Calculations on SrNiPuS3 (Cmcm, No. 63) with r²SCAN yield a volume per atom of 21.5 Å³/atom.
Calculations on CaCr3(P2O7)2 (P2_1/c, No. 14) with r2SCAN+U yield a volume per atom of 11.8 Å³/atom.
Calculations on Péligot's salt (KCrO3Cl) with r²SCAN yield a volume per atom of 18.9 Å³/atom. Experimentally, it has a volume of 19.11 Å³/atom (293 K, diffraction).
With r2SCAN+rVV10, we obtain for Cs4CuP2Cl12 (C2/m, No. 12) a volume per atom of 28.2 Å³/atom.